Simulation summary

With rSCAN, we obtain for AlBP$_{2}$ (P-4m2, #115) a V/N of 15.8 Å3/atom.

With LDA, we obtain for Fe$_{4}$N (P-43m, #215) a calculated band gap of 0.00 eV.

Calculations on Ag$_{2}$NiGe (P3m1, #156) (at 5 gigapascals) with vdW-DF2 yield a V/N of 16.9 Å3/atom.

Calculations on Ta$_{3}$NbO$_{10}$ (Amm2, #38) (+1.6% equibiaxial strain in (001)) with PBEsol yield a calculated min. direct gap of 2.547 eV.

With SevenNet-0 (machine-learned potential), we obtain for Fe$_{4}$PtNi$_{5}$ (P2/m, #10) (-1.5% equibiaxial strain in (100)) a V/N of 11.6 Å3/atom.

With PBEsol, we obtain for Cu2GaAlO4 (P-3m1) (remark: doubtful) a hole conductivity effective mass (directional harmonic mean) of 3.247 m_0.

With rev-vdW-DF2, we obtain for BaMnAsCl (Cm, #8) (+1.2% equibiaxial strain in (001)) a longest As bond length in the first coordination shell of 2.634 Å and a strain along the (001) plane normal of -0.999 %.

Calculations on berlinite (AlPO$_{4}$) (P3$_{2}$21, #154) (-3% uniaxial deformation along [11-20]) with PBEsol yield an average strain perpendicular to the loading direction of 0.398 %.

Calculations on Na4Cr4PAs3 (Pmm2) (+2.4% uniaxial strain along [001]) with PBE yield a magnetic moment per atom of 0.75 μ_B/atom.

Calculations on a nanosheet of WMoS$_{4}$ (ε$_{biax}$ = +2% in plane) with PET-OMAD-S (machine-learned potential) yield an E$_{strained}$ − E$_{unstrained}$ of 12.07 meV atom⁻¹ and an avg. in-plane σ$_{2D}$ (tension > 0) of 3.254 N/m.

With r²SCANh, we obtain for ScGaO$_{3}$ (Pnma, #62) (+1.5% [001] uniaxial strain, lateral dimensions fixed) a calculated min. direct gap of 5.473 eV.

Calculations on wurtzite CdSe (P63mc) with PBE+D3 yield a second-order elastic constant C$_{33}$ of 78.42 GPa, a second-order elastic constant C$_{44}$ of 11.57 GPa, a ν (Hill average) of 0.378, a v$_{L}$ (polycrystal) of 3.492 km s⁻¹, a shear sound speed (polycrystalline) of 1.548 km s⁻¹ and a θ$_{D}$ from the mean sound velocity of 170.4 K. When CdSe (P63mc) is measured, the C33 is 83.6 GPa (hexagonal), the C44 is 13 GPa (hexagonal, 298 K, ultrasound), the Poisson's ratio is 0.37, the longitudinal speed of sound is 3.63 km/s, the transverse speed of sound is 1.54 km/s (300 K) and the Debye temperature is 181 K.

With PET-MAD-S 1.6 (machine-learned potential), we obtain for InScN$_{2}$ (P3m1, #156) a VRH shear modulus G of 47.28 GPa, an E$_{VRH}$ of 126.7 GPa, a second-order elastic constant C$_{11}$ of 221.4 GPa, a second-order elastic constant C$_{12}$ of 115.7 GPa, a second-order elastic constant C$_{13}$ of 106.0 GPa and a second-order elastic constant C$_{33}$ of 137.7 GPa.

With CHGNet 0.3.0 (machine-learned potential), we obtain for theta-Al2O3 (C2/m) (-1.6% biaxial strain in the (001) plane) an E$_{strained}$ − E$_{unstrained}$ of 4.372 meV atom⁻¹ and an average of the two in-plane principal stresses (tension taken as positive) of -4.689 GPa.

With PBE, we obtain for Ta6O13 (C2/m) a V/N of 13.8 Å3/atom.

Calculations on Pt$_{3}$Cd$_{3}$Ga$_{2}$ (Pmm2, #25) (at 8 gigapascals) with PBEsol yield a longest Cd bond length in the first coordination shell of 2.938 Å and a volumetric strain of -6.040 %.

Calculations on Mn$_{3}$Co$_{20}$P$_{6}$ (Fm-3m, #225) with PBE yield a magnetic moment per atom of 1.04 μ_B/atom.

With MACE-MPA-0 (machine-learned potential), we obtain for TiO (Fm-3m, #225) a formation energy per atom of -2.51 eV per atom. As measured, TiO (Fm-3m) has a formation enthalpy of -519 kJ/mol (cubic, 298 K).

With PBE, we obtain for TiSi2O6 (C222) (-3% biaxial strain in the (001) plane) a V/N of 15.6 Å3/atom.

With r2SCAN, we obtain for InBAsBi (R3m, #160) a density of 6.875 g/cc, a mean NN distance of 2.300 Å, a lattice parameter a of 4.094 Å, a c-axis lattice parameter of 20.44 Å and a mean distance between the bismuth site and the 3 closest atoms of 2.489 Å.

Calculations on TmGd$_{2}$Ag$_{3}$Ga$_{8}$ (Immm, #71) with PBE+U yield a formation energy per atom of -0.43 eV per atom.

With PET-OMAD-S (machine-learned potential), we obtain for MnP-type NiGe (at 6 gigapascals) a V/N of 12.6 Å3/atom. Experiment gives NiGe (Pnma) at ambient pressure a volume of 13.40 Å³/atom (diffraction).

With PBE, we obtain for WC-type MoP (-3% [11-20] uniaxial strain, lateral dimensions fixed) (remark: without LO-TO splitting) a highest phonon wavenumber at q = 0 (without LO–TO splitting) of 414 cm^-1. As measured, unstrained MoP (P-6m2) has a highest zone-centre phonon of 409 cm⁻¹ (single crystal, Raman at room temperature).

Calculations on BPS$_{4}$ (I222, #23) with PBEsol+D3(BJ) (remark: doubtful: it relaxed to a cell whose proportions differ from the given one's by over 8%) yield a V/N of 19.4 Å3/atom. Measurements on BPS4 (I222) find a volume of 22.15 Å³/atom (diffraction).

With CHGNet 0.3.0 (machine-learned potential), we obtain for TiWRh$_{2}$ (P4/mmm, #123) (-0.8% equibiaxial strain in (001)) a V/N of 15.0 Å3/atom.

With PBE, we obtain for Cd$_{4}$S$_{3}$Se (P-43m, #215) (-2% uniaxial deformation along [110]) an electron effective mass of 0.10 m_0.

With revPBE, we obtain for KInF$_{4}$ (I-4m2, #119) a calculated band gap of 4.16 eV.

With PET-OMat-S (machine-learned potential), we obtain for RbKCa$_{2}$F$_{6}$ (Fm-3m, #225) (+1% uniaxial deformation along [001]) an E$_{strained}$ − E$_{unstrained}$ of 0.518 meV atom⁻¹ and a uniaxial stress σ (positive in tension) of 0.896 GPa.

With PET-OMat-S (machine-learned potential), we obtain for CuPdNiIn (F-43m, #216) a second-order elastic constant C$_{11}$ of 112.2 GPa, a second-order elastic constant C$_{12}$ of 148.8 GPa and a second-order elastic constant C$_{44}$ of 59.66 GPa.

With PBEsol, we obtain for beta-Nb$_{2}$N a V/N of 13.2 Å3/atom.

With PBE, we obtain for Li$_{2}$NbBiO$_{6}$ (R3, #146) (R3-ordered, unlike-pair fraction 54%) (remark: doubtful: the gap is so narrow that the bands may be crossed or inverted) a calculated band gap of 0.11 eV.

With PBEsol, we obtain for GeSiCSn (P3m1, #156) (-3% equibiaxial strain in (0001)) a V/N of 17.4 Å3/atom.